Simulation summary

Gd$_{2}$ZnSi$_{2}$ [P4/mbm] was studied in r2SCAN, where its mean atomic volume equals 21 Å^3/atom.

Li11Fe4N8 [C2] was studied in r2SCAN, where its mean atomic volume equals 9 Å^3/atom.

Rb$_{2}$VO(P$_{2}$O$_{7}$) [Pnma] was studied in r2SCAN+U, where its mean atomic volume equals 16 Å^3/atom. When Rb2VO(P2O7) (P212121) is measured, the volume is 16.04 Å³/atom (diffraction).

tetragonal rutile SnO$_{2}$ was studied in r2SCANh, where its mean atomic volume equals 12 Å^3/atom. When SnO2 (P42/mnm) is measured, the volume is 11.92 Å³/atom (diffraction).